Simulation summary

beta-Si3N4 in P63/m, -2.25% uniaxial strain along [11-20], other dimensions held | GFN1-xTB (tight binding) | E(ε) − E(0) 5.771 meV per atom | σ (uniaxial, tension positive) -7.309 GPa
D1a Ni$_{4}$W, -1% [100] uniaxial strain | CHGNet 0.3.0 (machine-learned potential) | mean atomic volume 12 A^3/atom; vs measured: unstrained Ni4W (I4/m): volume = 11.67 Å³/atom (diffraction)
K$_{3}$Se$_{4}$V in I$\bar{4}$3m, cubic, in the Tl$_{3}$VSe$_{4}$ lattice | DD-r2SCANH | calculated energy band gap 2.7 eV
BiCoTe in Pmn2$_{1}$, orthorhombic | PET-OMat-S (machine-learned potential) | lowest q = 0 optical phonon frequency ν$_{opt}$ (minus sign if imaginary) 77.54 cm-1
KNaPH in P3m1 | HSE06 | ΔH$_{f}$ -0.4 eV/atom
Y6In2GaP3 in C2/m, +1% biaxial strain in the (010) plane | BLYP | electronic density of states near the Fermi level (within about 0.4 eV) 0.529 states/eV per atom | E(ε) − E(0) 1.943 meV per atom | mean in-plane stress (negative in compression) 1.059 GPa
LaSe$_{2}$ in Immm, orthorhombic, +0.75% (010) biaxial strain | BLYP | calculated energy band gap 1.1 eV; vs measured: LaSe2 (P21/c): band gap = 1.06 eV (film, optical transmission)
NaGaSTe in Cc | HSE06 (remark: doubtful: it includes the strain energy of another functional's geometry) | ΔH$_{f}$ -0.9 eV/atom
AuCaP in P6$_{3}$/mmc, hexagonal | BEEF-vdW (remark: without LO-TO splitting) | maximum zone-center phonon frequency (no LO-TO splitting) 219 cm-1
Ga$_{4}$MgP$_{4}$S in R3m, rhombohedral | PET-MAD-S 1.6 (machine-learned potential) | bulk modulus K 73 GPa
TiV5 in C2/m | r2SCAN | lattice parameter a 9.132 Å | unit cell dimension b 4.193 Å | lattice parameter c 5.336 Å | ρ 6.040 g/cc | average nearest-neighbor distance 2.553 Å | ∠(a, c) of the conventional cell 125.5 deg
AlGaInP$_{3}$ in P3m1, trigonal, +1% (0001) biaxial strain | r2SCAN | strain component in the direction normal to (0001) -0.485 %
Ca4AsSeSCl in I-4m2 | PBEsol | mean atomic volume 24 A^3/atom
F$_{6}$IrLu in R$\bar{3}$, rhombohedral | BLYP (remark: without LO-TO splitting) | maximum zone-center phonon frequency (no LO-TO splitting) 590 cm-1
CdHg2Be2Te5 in R3m | PET-OMAD-S (machine-learned potential) | c$_{44}$ 14.50 GPa | ν$_{H}$ 0.337 | speed of sound (longitudinal, polycrystalline) 3.183 km/s | polycrystalline transverse sound velocity 1.577 km/s | θ$_{D}$ from elastic constants 170.9 K
Al7As2Sb5 in R3m | HSE06 (remark: without LO-TO splitting) | maximum zone-center phonon frequency (no LO-TO splitting) 370 cm-1